DFT results

Within HSE06+D3, CO₂ (carbon dioxide) (Pa3̄) (under 2 GPa) is found to have a volume of 13.0 Å³/atom. When CO2 (Pa-3) at ambient pressure is measured, the volume is 14.82 Å³/atom (150 K, diffraction).
Within vdW-DF2, WMoC (Pca2₁) (-0.8% uniaxial strain parallel to [001]) is found to have a density of states within about 0.4 eV of the Fermi level of 0.548 states/eV per atom.
CaTl₂Se₂O₈ (R3̄m) (at the lattice parameters of SrTl₂Se₂O₈) was studied in HISS+SOC, where its mean electron effective mass equals 1.19 m_e.
Within PBEsol, ZnGa2Se4 (Fd-3m) is found to have a volume of 21.6 Å³/atom.
Within r2SCAN+D3(BJ), BTe (P3̄m1) is found to have a volume of 21.0 Å³/atom.
Within r2SCAN, Mo₄WAl (C2/m) (-2% (001) biaxial strain) (remark: doubtful) is found to have an energy relative to the unstrained cell of 17.95 meV/atom.
Sn₂TiO₄ (P4₂/mbc) (+1.5% uniaxial strain parallel to [110]) was studied in HSE06, where its calculated band gap equals 2.00 eV. In experiments on unstrained Sn2TiO4 (P42/mbc), the band gap is 1.5 eV (powder, surface photovoltage spectroscopy).
Within SevenNet-0 (machine-learned potential), ordered Ta₀.₅Nb₀.₅Ru₂Co (Pmm2) is found to have a shear modulus (Hill average) of 45.36 GPa, a Young's modulus (Hill average) of 127.9 GPa, a Poisson's ratio (Hill average) of 0.410, a longitudinal speed of sound in a polycrystal of 5.032 km/s, a transverse speed of sound in a polycrystal of 1.963 km/s and an elastic Debye temperature of 274.6 K.
ordered Cs₀.₅K₀.₅GaPb (P4mm) was studied in HSEsol, where its calculated band gap equals 0.00 eV.
Within RS-DDH, Ag₂CuF₄ (Cmce) (+0.5% (001) biaxial strain) is found to have a largest spin moment on one atom of 0.785 μB.
HfZr₃NbN₅ (Imm2) (+4.5% shear, axes [001] and [010]) was studied in PBEsol, where its density of states within about 0.2 eV of the Fermi level equals 0.355 states/eV per atom, its energy relative to the unstrained cell equals 8.873 meV/atom and its shear stress equals 5.446 GPa.
Within SOGGA, SrGeH₆ (R3̄m) is found to have a formation energy of -0.08 eV/atom.
Within r2SCAN, Pd3Al (Pm-3m) is found to have a density of states within about 0.2 eV of the Fermi level of 0.753 states/eV per atom, a mean Fermi velocity of 3.725 10⁵ m/s, a shear modulus (Hill average) of 57.10 GPa, a Young's modulus (Hill average) of 155.2 GPa, an elastic constant C11 of 222.4 GPa and an elastic constant C12 of 165.0 GPa.
MgIn2ZrN4 (Pmm2) was studied in PBEsol, where its mean electron effective mass equals 0.11 m_e.
Within mTASK, CH4N2Te (P21/c) is found to have a calculated smallest direct gap of 4.809 eV.
TiFeCo₄ (F4̄3m) was studied in MACE-MPA-0 (machine-learned potential) (remark: without LO-TO splitting), where its highest zone-center phonon frequency equals 395 cm-1.
Ta₃MnFe₂ (P4/mmm) was studied in PET-OMat-S (machine-learned potential), where its shear modulus (Hill average) equals 75.17 GPa, its Young's modulus (Hill average) equals 201.9 GPa, its elastic constant C11 equals 329.6 GPa, its elastic constant C12 equals 152.3 GPa, its elastic constant C13 equals 162.0 GPa and its elastic constant C33 equals 314.6 GPa.
Within r2SCAN, TiPt₅P (P4/mmm) (+1% (001) biaxial strain) is found to have a density of states within about 0.2 eV of the Fermi level of 0.601 states/eV per atom, an energy relative to the unstrained cell of 3.246 meV/atom and a mean in-plane stress, positive in tension of 3.129 GPa.
Rb₂AuCuTe₂ (C2/m) was studied in HSE06, where its volume equals 40.5 Å³/atom.
Within LAK, Hf4CoP (P4/mcc) (on the lattice of Nb4CoP) is found to have a density of states within about 0.4 eV of the Fermi level of 0.760 states/eV per atom.
Within MACE-MPA-0 (machine-learned potential), TaCr₂B₄ (Immm) (remark: without LO-TO splitting) is found to have a highest zone-center phonon frequency of 788 cm-1.
Within B1WC, PbTiO₃ (lead titanium oxide) (P2₁/m) is found to have a calculated band gap of 4.14 eV.
Within SCAN, Ag₂CuIn (P3m1) is found to have a mean Fermi velocity of 11.19 10⁵ m/s.
Within vdW-DF-C09, InSiTe3 (P-31m) (-0.5% biaxial strain in the (0001) plane) is found to have a calculated smallest direct gap of 0.695 eV.